Within HSE06, Sc₆As₂PSe₃ (space group C2/m) is found to have an atomic volume of 20 Å³/atom.
Within vdW-DF3-opt2, TlSbF₄ (space group C2) (remark: doubtful: it relaxed to a cell whose proportions differ from the given one's by over 8%) is found to have an atomic volume of 19 Å³/atom. Experimentally, TlSbF4 (P21/c) has a volume of 18.04 Å³/atom (diffraction).
Within HSE06+BSE, LiFeF₄ (space group Cmmm) is found to have a binding energy of the lowest zero-momentum exciton of 1.870 eV, an optical gap (lowest bright exciton) of 2.714 eV and a real part of the complex refractive index at 589 nm with excitonic effects of 1.679.
PbZn₃S₄ (space group P4̄3m) was studied in PET-OMat-S (machine-learned potential), where its VRH shear modulus G equals 2.87 GPa, its Hill-averaged Young's modulus equals 8.46 GPa, its C11 equals 70.82 GPa, its C12 equals 47.13 GPa, its C44 equals 0.45 GPa and its polycrystalline Poisson's ratio ν (Hill average) equals 0.474.
Au₂CuPS₄ (space group I4̄) was studied in r2SCAN+D3(BJ) (remark: doubtful), where its ε_∞ (isotropic average) equals 10.71 and its long-wavelength index of refraction (isotropic average) equals 3.272.
PtSnTe₃S (space group P3m1) ([112̄0] axis strained by +1%, remaining dimensions unchanged) was studied in rev-vdW-DF2, where its near-Fermi-level density of states (DOS, window half-width ≈ 0.2 eV) equals 0.499 states/eV per atom, its energy relative to the unstrained structure equals 0.838 meV per atom and its tension-positive uniaxial stress equals 0.983 GPa.
CuAgGa₂Br₈ (space group C2) (under 4.5 GPa) was studied in PBEsol (remark: without LO-TO splitting), where its highest optical phonon frequency at Γ equals 284 cm⁻¹.
Within r2SCAN, In₂Ga₂As₃Sb (space group P3m1) (under 1 GPa) is found to have a ΔV/V of -1.684 %.